Relaxed structures from a DFT study of Si on O's site in SnO2 (P42/mnm)

They can include metastable forms and reference structures, such as a clean host or a free molecule. Learned potentials proposed many of the starting structures, and made any amorphous part.

A periodic cell (O47SiSn24, charge +6), relaxed in DD-RSH-CAM with forces of up to 0.14 eV/Å left:
72
Lattice="9.5187 0 0 0 9.5187 0 0 0 9.6027" pbc="T T T"
O 3.392 3.345 0.075
O 8.858 1.258 1.087
O 0.732 3.509 1.125
O 5.748 3.862 1.55
O 3.871 0.894 1.554
Sn 2.488 2.333 1.569
Sn 7.058 2.35 1.563
O 3.925 5.714 1.561
O 8.611 5.705 1.62
Sn 2.478 7.122 1.596
Sn 7.12 7.177 1.597
O 0.952 8.585 1.635
O 5.68 8.594 1.557
O 3.308 3.402 3.046
O 1.489 1.492 3.144
O 8.101 3.24 3.117
Sn 4.841 4.797 3.147
O 1.474 6.109 3.129
O 6.299 1.374 3.155
Sn 9.443 4.767 3.214
O 6.28 6.233 3.172
O 3.265 8.048 3.208
O 8.093 8.17 3.158
Sn 4.753 9.48 3.17
Sn 0.153 9.466 3.277
Sn 2.513 2.524 4.603
Sn 7.162 2.361 4.742
O 5.652 3.77 4.744
O 3.844 5.609 4.75
Sn 7.124 7.163 4.748
O 5.661 8.59 4.749
O 3.789 0.953 4.769
O 8.771 0.971 4.849
O 0.89 3.756 4.774
O 8.598 5.706 4.779
Sn 2.39 7.036 4.778
O 0.975 8.573 4.88
O 6.278 1.362 6.322
O 3.173 3.273 6.332
Sn 9.469 4.74 6.339
Sn 4.803 4.774 6.327
O 6.232 6.196 6.336
O 3.315 8.014 6.338
Sn 4.752 9.477 6.332
O 8.039 3.288 6.364
O 1.486 6.097 6.413
O 7.95 8.059 6.409
Sn 9.382 9.359 6.392
O 3.822 0.918 7.929
Sn 7.018 2.361 7.888
O 5.597 3.784 7.94
O 8.615 5.689 7.915
Sn 2.485 7.111 7.932
O 0.958 8.598 7.884
O 3.856 5.611 7.959
Sn 7.033 7.094 7.955
O 5.648 8.589 7.96
O 8.878 1.167 8.127
Sn 2.689 2.535 8.072
O 0.799 3.454 8.178
O 8.144 3.297 9.443
O 1.494 1.447 9.492
O 6.233 1.454 9.532
Si 0.052 2.374 9.469
O 8.063 7.974 9.544
Sn 4.827 4.809 9.581
Sn 9.48 5.079 9.571
O 6.287 6.19 9.581
O 1.494 6.302 9.561
O 3.277 8.08 9.556
Sn 0.082 9.188 9.57
Sn 4.773 9.477 9.559

A periodic cell (O47SiSn24, charge +5, net moment 1 μB), relaxed in DD-RSH-CAM with forces of up to 0.16 eV/Å left:
72
Lattice="9.5187 0 0 0 9.5187 0 0 0 9.6027" pbc="T T T"
O 3.364 3.317 0.014
O 8.847 1.235 1.171
O 0.728 3.512 1.176
O 3.881 0.901 1.553
Sn 2.514 2.358 1.584
Sn 7.036 2.353 1.578
O 5.707 3.848 1.553
O 3.913 5.695 1.555
O 8.617 5.704 1.608
Sn 2.476 7.118 1.587
Sn 7.109 7.157 1.586
O 0.947 8.563 1.609
O 5.675 8.582 1.553
O 1.496 1.476 3.127
O 8.072 3.261 3.121
O 3.297 3.381 3.111
O 1.486 6.093 3.113
O 8.079 8.162 3.127
O 6.282 1.378 3.16
Sn 4.823 4.789 3.16
Sn 9.453 4.753 3.198
O 6.277 6.227 3.176
O 3.282 8.036 3.192
Sn 0.118 9.495 3.212
Sn 4.756 9.477 3.168
Sn 7.156 2.357 4.747
Sn 2.461 2.456 4.663
O 5.674 3.786 4.749
Sn 7.158 7.186 4.748
O 5.676 8.586 4.748
O 3.82 0.934 4.767
O 8.725 0.963 4.782
O 0.872 3.762 4.769
O 3.861 5.639 4.752
O 8.606 5.714 4.763
Sn 2.382 7.038 4.759
O 0.961 8.546 4.792
O 6.277 1.371 6.337
O 3.222 3.314 6.337
Sn 9.464 4.744 6.328
Sn 4.812 4.78 6.329
O 6.255 6.211 6.328
O 3.303 8.021 6.326
Sn 9.506 9.432 6.341
Sn 4.759 9.473 6.332
O 8.046 3.28 6.373
O 1.488 6.096 6.404
O 8.021 8.114 6.4
O 3.84 0.903 7.937
Sn 7.026 2.358 7.907
O 5.635 3.808 7.946
O 8.617 5.695 7.911
Sn 2.482 7.113 7.926
Sn 7.066 7.117 7.935
O 0.962 8.578 7.895
Sn 2.61 2.467 8.011
O 3.88 5.643 7.955
O 5.658 8.583 7.957
O 8.853 1.205 8.231
O 0.757 3.491 8.233
O 1.47 1.446 9.535
O 6.227 1.454 9.544
Si 0.031 2.37 9.528
O 8.126 3.299 9.511
O 8.056 7.976 9.544
Sn 4.811 4.794 9.569
Sn 9.491 5.067 9.561
O 6.286 6.185 9.563
O 1.507 6.286 9.554
O 3.284 8.075 9.554
Sn 0.072 9.192 9.557
Sn 4.775 9.477 9.559

A periodic cell (O47SiSn24, charge +4), relaxed in DD-RSH-CAM with forces of up to 0.14 eV/Å left:
72
Lattice="9.5187 0 0 0 9.5187 0 0 0 9.6027" pbc="T T T"
O 0.724 3.515 1.222
O 8.827 1.219 1.254
O 3.9 5.673 1.548
O 3.883 0.898 1.551
Sn 2.535 2.375 1.582
Sn 7.017 2.356 1.594
O 5.673 3.838 1.551
O 8.619 5.706 1.603
Sn 2.474 7.114 1.579
Sn 7.088 7.134 1.577
O 0.945 8.55 1.592
O 5.673 8.581 1.551
O 1.508 1.469 3.115
O 8.043 3.283 3.126
O 3.294 3.361 3.15
O 1.494 6.078 3.1
O 8.07 8.155 3.095
Sn 0.089 0.002 3.162
O 6.255 1.386 3.165
Sn 9.457 4.741 3.187
Sn 4.815 4.785 3.169
O 6.275 6.228 3.187
O 3.3 8.018 3.179
Sn 4.752 9.474 3.168
O 8.686 0.956 4.711
Sn 2.42 2.405 4.71
Sn 2.375 7.036 4.746
O 0.96 8.525 4.714
O 3.834 0.916 4.764
Sn 7.157 2.349 4.752
O 0.862 3.768 4.763
O 5.692 3.798 4.754
O 3.869 5.654 4.754
O 8.614 5.72 4.754
Sn 7.205 7.226 4.752
O 5.691 8.59 4.75
Sn 0.169 0.031 6.29
O 6.27 1.384 6.349
O 3.259 3.331 6.336
Sn 9.458 4.747 6.321
Sn 4.821 4.784 6.331
O 6.279 6.235 6.318
O 3.291 8.024 6.319
Sn 4.763 9.47 6.332
O 8.058 3.269 6.382
O 1.49 6.09 6.398
O 8.11 8.176 6.391
O 3.85 0.879 7.942
Sn 2.518 2.377 7.931
Sn 7.033 2.356 7.924
O 5.673 3.828 7.947
O 3.889 5.661 7.946
O 8.62 5.704 7.906
Sn 2.475 7.112 7.925
Sn 7.106 7.15 7.913
O 0.963 8.543 7.922
O 5.677 8.588 7.951
O 8.819 1.245 8.345
O 0.712 3.508 8.284
O 3.333 3.278 9.546
Sn 4.791 4.777 9.55
O 6.278 6.185 9.542
O 1.439 1.438 9.577
O 6.213 1.458 9.555
Si 0.007 2.37 9.584
O 8.105 3.31 9.577
Sn 9.492 5.061 9.558
O 1.521 6.261 9.556
O 8.049 7.979 9.552
O 3.299 8.06 9.555
Sn 0.064 9.197 9.55
Sn 4.776 9.475 9.556

A periodic cell (O47SiSn24, charge +3, net moment 1 μB), relaxed in DD-RSH-CAM with forces of up to 0.16 eV/Å left:
72
Lattice="9.5187 0 0 0 9.5187 0 0 0 9.6027" pbc="T T T"
Sn 3.329 2.579 1.473
O 5.338 3.62 1.535
O 4.031 0.785 1.556
O 8.955 1.253 1.568
Sn 7.048 2.424 1.569
O 3.853 5.651 1.552
O 8.611 5.723 1.577
Sn 2.379 7.113 1.578
Sn 7.156 7.121 1.567
O 5.705 8.494 1.571
O 0.893 8.607 1.608
O 0.63 3.725 1.656
Si 0.877 2.122 1.758
O 6.271 1.385 3.14
O 7.947 3.357 3.159
Sn 9.414 4.846 3.245
Sn 4.773 4.856 3.224
O 1.445 6.195 3.169
O 6.271 6.185 3.163
O 3.294 8.024 3.17
O 8.01 8.056 3.173
Sn 4.822 9.402 3.198
O 1.228 1.515 3.25
O 3.329 3.383 3.277
Sn 9.497 9.354 3.281
O 3.811 0.915 4.705
O 8.56 0.874 4.767
Sn 2.371 2.405 4.773
Sn 7.114 2.358 4.775
O 0.879 3.833 4.753
O 5.683 3.841 4.753
O 3.875 5.721 4.797
O 8.58 5.716 4.831
Sn 2.385 7.106 4.792
Sn 7.119 7.139 4.811
O 0.93 8.554 4.821
O 5.668 8.57 4.809
O 1.461 1.46 6.338
O 3.303 3.326 6.33
Sn 4.701 0.021 6.364
Sn 9.5 0.018 6.373
O 6.176 1.457 6.376
O 8.058 3.269 6.366
Sn 9.518 4.723 6.385
Sn 4.801 4.75 6.356
O 1.481 6.152 6.379
O 6.24 6.204 6.377
O 3.272 8.079 6.368
O 8.059 8.078 6.372
Sn 2.406 2.416 7.865
O 3.886 5.741 7.911
Sn 7.157 7.146 7.934
O 0.934 8.55 7.915
O 5.677 8.567 7.925
O 3.8 0.907 8.036
O 8.627 0.935 7.984
Sn 7.128 2.371 7.966
O 0.865 3.763 8.036
O 5.709 3.859 7.958
O 8.605 5.695 7.952
Sn 2.385 7.107 7.952
O 3.366 3.43 9.322
Sn 4.801 4.893 9.476
Sn 0.032 9.391 9.492
Sn 4.839 9.382 9.54
O 6.279 1.387 9.589
O 7.964 3.361 9.601
Sn 9.44 4.813 9.552
O 1.454 6.175 9.592
O 6.29 6.208 9.564
O 3.286 8.023 9.576
O 8.046 8.083 9.576

A periodic cell (O47SiSn24, charge +3, net moment 1 μB), relaxed in DD-RSH-CAM with forces of up to 0.22 eV/Å left:
72
Lattice="9.5187 0 0 0 9.5187 0 0 0 9.6027" pbc="T T T"
O 6.257 1.442 0.001
O 3.347 3.286 0.006
O 8.126 3.303 0.001
Sn 4.777 4.772 0.003
Sn 9.48 5.09 0.003
O 6.254 6.179 0.002
O 1.504 6.299 0.003
O 8.024 7.967 -0.001
O 3.315 8.062 0.002
Sn 4.791 9.479 0
O 8.901 1.239 1.248
O 0.729 3.541 1.257
O 3.875 0.892 1.59
Sn 2.499 2.354 1.612
Sn 7.044 2.372 1.634
O 5.687 3.837 1.599
O 3.885 5.667 1.607
Sn 2.483 7.127 1.629
Sn 7.065 7.121 1.639
O 0.966 8.582 1.624
O 5.673 8.586 1.605
O 8.597 5.71 1.653
O 1.484 6.122 3.149
O 8.075 8.144 3.147
O 6.275 1.382 3.198
O 1.498 1.455 3.185
O 3.28 3.33 3.186
O 8.068 3.266 3.175
Sn 4.792 4.754 3.222
Sn 9.47 4.752 3.239
O 6.245 6.215 3.241
O 3.302 8.036 3.233
Sn 0.103 9.496 3.241
Sn 4.756 9.488 3.224
O 3.863 0.94 4.804
O 8.676 0.925 4.8
Sn 7.164 2.344 4.802
Sn 2.401 2.388 4.807
O 0.89 3.808 4.806
O 5.691 3.784 4.803
O 3.852 5.638 4.805
O 8.604 5.716 4.805
Sn 2.387 7.043 4.803
Sn 7.177 7.202 4.803
O 0.959 8.523 4.8
O 5.695 8.594 4.801
O 6.281 1.383 6.406
O 1.493 1.452 6.416
O 3.277 3.325 6.433
O 8.068 3.27 6.43
Sn 9.47 4.75 6.371
Sn 4.788 4.75 6.388
O 6.244 6.212 6.364
O 3.3 8.032 6.372
Sn 0.1 9.495 6.36
Sn 4.759 9.485 6.381
O 1.482 6.116 6.46
O 8.074 8.141 6.456
O 3.879 0.886 8.014
Sn 2.49 2.338 8.005
Sn 7.043 2.374 7.971
O 5.687 3.838 8.008
O 3.883 5.667 8.005
O 8.599 5.709 7.954
Sn 2.482 7.125 7.977
Sn 7.065 7.118 7.965
O 0.965 8.58 7.975
O 5.676 8.583 7.998
O 0.718 3.554 8.34
O 8.894 1.235 8.352
Si 0.061 2.395 9.599
Sn 0.017 9.185 9.601
